Computed values

compound	space group	case	functional	remark	result	experiment
CsLaPbF6	No. 143	neutral F vacancy defect (8-fold site), 27-atom cell	HSE06	-	mean outward displacement of first-shell atoms from the defect site -0.129 Å; maximum host-atom displacement Δr_max 0.513 Å	-
Cu2Cr3AsS8	R-3m	neutral H interstitial, 28-atom cell	LDA	-	mean density of states in a window of roughly ±0.4 eV centred on EF 0.323 states/eV per atom; spin polarization around the Fermi energy 63.13 %; total magnetization of the cell 15.24 Bohr magnetons; maximum spin magnetic moment on a single atom 2.981 Bohr magnetons	-
D022 TaPd3	No. 139	Nb substituting for Ta, 1 in 9	r2SCAN+rVV10	-	mean density of states in a window of roughly ±0.4 eV centred on EF 0.373 states/eV per atom	-
SnAgAuInBi	No. 156	-	AM05	doubtful: it includes the strain energy of another functional's geometry	energy of mixing ΔE_mix (reference states: SnAu2InBi and SnAg2InBi, both in space group P3m1) 84.36 meV per atom	-
ordered Mg0.25Cd0.75Se0.25Te0.75	No. 160	neutral Se vacancy defect, 32-atom cell	DD-r2SCANH	-	calculated largest energy gap near the Fermi level 2.008 eV; calculated occupied-unoccupied gap 2.008 eV	-
KCN	Cc	(010) surface, 6.5 Å film	r2SCAN	doubtful: it includes the strain energy of another functional's geometry	specific surface energy 0.22 J/m^2	-
WMo8Pt3	No. 10	neutral Pt vacancy defect (next to 12 Mo), 24-atom cell, from the pure elements	MACE-MPA-0 (machine-learned potential)	-	defect formation enthalpy ΔHf 4.15 eV	-
Be2Zn3SSe4(100)	No. 119	3.8 Å film	HSE06	-	E_vac − E_VBM 6.13 eV	-
SrCaPd2CuGe3	No. 1	-	rev-vdW-DF2	doubtful: it includes the strain energy of another functional's geometry	ΔHf -0.55 eV per atom	-
TiMoSe4	-	2D form	r2SCAN	-	E_vac − EF 5.81 eV	-
manganese gallate	No. 82	neutral O vacancy defect, 35-atom cell	r2SCAN+rVV10	-	total magnetization of the cell 25 Bohr magnetons; maximum spin magnetic moment on a single atom 4.258 Bohr magnetons	-
CaMgSbI	No. 166	2D form, 2 layers	HSE06+D3	-	cleavage energy 0.13 J/m^2	-
Cs2KCrBr6(110)	No. 225	15.7 Å film	HSE06	-	E_vac − E_VBM 6.58 eV	-
Sc2Ga3AlN6(100)	No. 12	9.1 Å film	HISS+SOC	-	calculated VBM–CBM gap 2.79 eV	-
SrCu2As2(100)	No. 129	8.5 Å film	HSE12s	-	mean density of states in a window of roughly ±0.2 eV centred on EF 0.415 states/eV per atom	-
Ta2V3Sn	No. 194	-	r2SCAN	-	mean density of states in a window of roughly ±0.4 eV centred on EF 1.087 states/eV per atom	-
Fe4CoSi(101)	No. 123	10.6 Å film	r2SCAN+rVV10	-	specific surface energy 2.71 J/m^2	-
Rb2CaZn2S4	No. 12	-	PET-OMat-S (machine-learned potential)	-	lowest q = 0 optical phonon frequency ν_opt (minus sign if imaginary) 50.69 cm-1	-
ordered Ta0.5Nb2.5B4	No. 5	-	r2SCAN	-	ΔHf -0.84 eV per atom	-
Mg2Cd3Te5	C2	(100) surface, 15.3 Å film	r2SCAN	-	calculated VBM–CBM gap 1.40 eV	Cd0.6Mg0.4Te (alloy, F-43m): band gap = 2.35 eV (film, 5 K)
Zr2FeIn	No. 123	-	MACE-MPA-0 (machine-learned potential)	-	ΔHf -0.23 eV per atom	-
LaAuOS	No. 67	neutral Ar at an interstitial site, 32-atom cell	r2SCAN+rVV10	-	calculated largest energy gap near the Fermi level 1.399 eV; calculated occupied-unoccupied gap 1.399 eV	-
In5AlAs4P2	No. 1	-	PBEsol	-	conduction-band effective mass 0.03 m₀	-
RbLi2F3	No. 139	-	WC	without LO-TO splitting	highest Γ-point phonon frequency 475 cm-1	-
Sc6Zn5Sn(010)	No. 65	14.2 Å film	LDA	-	E_vac − EF 3.86 eV	-
Y5Ag2In	I4/mcm	neutral In vacancy, 32-atom cell, from the pure elements	LDA	doubtful: it includes the strain energy of another functional's geometry	defect formation enthalpy ΔHf 2.55 eV	-
CrAlSe3	No. 11	2D form, 2 layers	PBEsol+DMFT	-	largest screened d-shell local moment in the paramagnetic phase 3.250 Bohr magnetons; largest instantaneous d-electron local moment 3.444 Bohr magnetons	-
Ca4PrB3O10	No. 8	neutral B vacancy defect (site 1 of 2), 36-atom cell	HISS	-	calculated occupied-unoccupied gap 2.153 eV; total magnetization of the cell 3 Bohr magnetons; maximum spin magnetic moment on a single atom 1.861 Bohr magnetons	-
Ba3BiO	No. 221	In substituting for Bi, 1 in 8	r2SCAN	doubtful	substitution energy 0.74 eV	-
Ta2Pd9Ni	No. 123	neutral Ni-on-Ta antisite, 48-atom cell	r2SCAN	-	mean outward displacement of first-shell atoms from the defect site 0.005 Å; maximum host-atom displacement Δr_max 0.060 Å	-
B4PAs2Sb(11-20)	No. 160	6.8 Å film	HISS+SOC	-	calculated VBM–CBM gap 1.37 eV	-
calcium orthovanadate	No. 12	Co substituting for vanadium, 1 in 8	PBEsol	-	total magnetization of the cell 4 Bohr magnetons; maximum spin magnetic moment on a single atom 2.178 Bohr magnetons	-